Calculated properties

## PdCo3GeSi3 (space group R3), at 20 GPa
HSE12 results
calculated energy gap: 0.00 eV

## PdBa2Te (space group R-3m, rhombohedral)
MACE-MPA-0 (machine-learned potential) results
softest optical mode frequency at q = 0 (negative if unstable): 62.35 cm^-1

## chlorothiazide (C7H6ClN3O4S2) (space group P1, triclinic), +1.5% (001) biaxial strain
HSE06+D3 results
cell parameter a: 4.941 Å
lattice constant b: 6.453 Å
cell length c: 8.845 Å
density: 1.848 g/cc
mean NN distance: 1.246 Å
shortest center-to-vertex distance in the O coordination polyhedron: 1.421 Å
experiment: C7H6ClN3O4S2 (P1): a = 4.875, b = 6.401, c = 8.98 Å (single crystal, 293 K, single-crystal X-ray diffraction, on the paper's own axes)

## Au3Cr (space group Pm-3m, cubic)
DFT-LDA results
bulk modulus: 175 GPa

## Sn8PdAgNi4 (space group C2/m, monoclinic), -1% (001) biaxial strain
HSE results
mean atomic volume: 19.1 Å³/atom

## FeTi2N (space group P6_3/mmc, hexagonal), using the Hf2FeN cell parameters
r²SCAN results
net magnetic moment μ: 0.35 μB/atom

## C16H28N2O2Hg (space group C2, monoclinic)
rVV10 results
mean atomic volume: 8.7 Å³/atom

## C4H12F4O2S2Sn2 (space group P-1, triclinic), at p = 1.5 GPa
r²SCAN+D3(BJ) results
cell parameter a: 5.393 Å
lattice constant b: 7.501 Å
cell length c: 7.550 Å
density: 2.853 g/cc
mean NN distance: 1.383 Å
shortest center-to-vertex distance in the S coordination polyhedron: 1.537 Å
experiment: C4H12F4O2S2Sn2 (P-1): a = 5.672, b = 7.76, c = 7.88 Å (single crystal, 100 K, single-crystal X-ray diffraction, on the paper's own axes)

## VWHfTe6 (space group P3m1, trigonal)
MS-PBEl results
calculated energy gap: 0.00 eV

## CrWZrC (space group P-6m2, hexagonal)
MS0 results
density of states within about 0.2 eV of the Fermi energy: 0.981 states/eV per atom

## InScSe2 (space group R-3m, rhombohedral)
r²SCAN results
orientationally averaged effective hole mass (harmonic average): 0.207 m_e
G_VRH: 26.66 GPa
isotropic Young's modulus in the Voigt–Reuss–Hill (VRH) scheme: 66.92 GPa
second-order elastic constant C11: 84.94 GPa
second-order elastic constant C12: 23.42 GPa

## CdAg7 (space group Fm-3m, cubic), using the Ag7In cell parameters
SevenNet-0 (machine-learned potential) results
bulk modulus: 83 GPa

## Mn3CaSiGe3O12 (space group R-3, rhombohedral)
PET-OMat-S (machine-learned potential) results
remark: not the ground state
mean atomic volume: 10.0 Å³/atom

## CuNi6Fe (space group P4/mmm, tetragonal)
GGA-PBEsol results
softest optical mode frequency at q = 0 (negative if unstable): 156.8 cm^-1

## CoW4Nb5 (space group P4/mmm, tetragonal), +3% biaxial strain parallel to (100), zero out-of-plane strain
SevenNet-0 (machine-learned potential) results
remark: not the ground state
elastic strain energy: 41.84 meV/atom
mean biaxial stress (tension positive): 12.39 GPa

## CuPt5P (space group P4/mmm, tetragonal), +1.2% [100] uniaxial strain
r²SCAN results
cell length c: 6.916 Å
density: 17.04 g/cc
mean NN distance: 2.517 Å
shortest center-to-vertex distance in the Cu coordination polyhedron: 2.746 Å
distance from copper to the furthest atom in its first coordination sphere: 2.801 Å
mean lateral strain ε_lat: -0.477 %

## PbHf3 (space group Pm-3n, cubic)
HSE results
remark: doubtful: it includes the strain energy of another functional's geometry
ΔH_f: -0.03 eV atom⁻¹

## Ta2Li2Se3S (space group P3m1, trigonal)
GGA-PBEsol results
ΔH_f: -1.13 eV atom⁻¹

## PbAg4GeSe2Te4 (space group Cm, monoclinic)
GGA-PBEsol results
density of states within about 0.4 eV of the Fermi energy: 0.441 states/eV per atom

## RhPd4Zn5 (space group P4/mmm)
PET-MAD-S 1.6 (machine-learned potential) results
mean atomic volume: 13.8 Å³/atom

## Ga5InTe3Se3 (space group Cm, monoclinic)
PET-OMat-S+D3(BJ) (machine-learned potential) results
mean atomic volume: 27.9 Å³/atom

## TiNbAs (space group P4/nmm)
HISS results
mean atomic volume: 16.0 Å³/atom

## ZrW2S5Te (space group Cm, monoclinic)
HSE06+D3 results
calculated energy gap: 0.75 eV

## TiSe2 (space group R-3m, rhombohedral), +2.4% (0001) biaxial strain
HSE12s results
remark: doubtful
calculated minimum vertical band gap: 0.944 eV
experiment: TiSe2 (P-3c1): band gap = 0.15 eV (film, 1 layer, 10 K, ARPES)

## CoC4N2H4Br2 (space group Cmmm, orthorhombic)
r²SCAN+rVV10 results
ΔH_f: -0.23 eV atom⁻¹

## chalcopyrite MgSiP2, -3% [110] uniaxial strain
HSE results
conduction-band effective mass: 0.33 m_e

## Ta4TiCrFe2 (space group P4/mmm), on the lattice of Ta4TiNbFe2
r²SCAN results
remark: doubtful
density of states within about 0.2 eV of the Fermi energy: 0.653 states/eV per atom
spin polarisation in the vicinity of the Fermi level: 26.43 %
highest spin magnetic moment among all atomic sites: 1.608 Bohr magnetons
orbital moment of the most magnetic element: 0.039 Bohr magnetons

## Ni3Tl2Se4 (space group Fmmm, orthorhombic), applied [010]–[100] shear of +1.2%
HSE results
mean NN distance: 2.580 Å
shortest center-to-vertex distance in the Tl coordination polyhedron: 3.490 Å
distance from thallium to the furthest atom in its first coordination sphere: 3.899 Å

## Sn2CdPbTe4 (space group I4/mmm, tetragonal)
r²SCAN results
density: 6.961 g/cc
mean NN distance: 3.093 Å
cell parameter a: 6.365 Å
cell length c: 12.57 Å
⟨d⟩ from the Te site to its 6 NNs: 3.170 Å

## HfCdCu2Se4 (space group P1, triclinic)
SG4 results
remark: doubtful: the gap is so narrow that the bands may be inverted
conduction-band effective mass: 0.31 m_e

## Ga2SeTe2 (space group Imm2, orthorhombic)
GGA-PBEsol results
G_VRH: 17.82 GPa
isotropic Young's modulus in the Voigt–Reuss–Hill (VRH) scheme: 43.96 GPa
Hill-averaged Poisson ratio: 0.233
longitudinal wave velocity of the polycrystalline aggregate: 3.065 km s⁻¹
polycrystalline shear wave velocity: 1.808 km s⁻¹

## BiTiSr2O6 (space group R-3, rhombohedral)
HSE results
density of states within about 0.2 eV of the Fermi energy: 0.183 states/eV per atom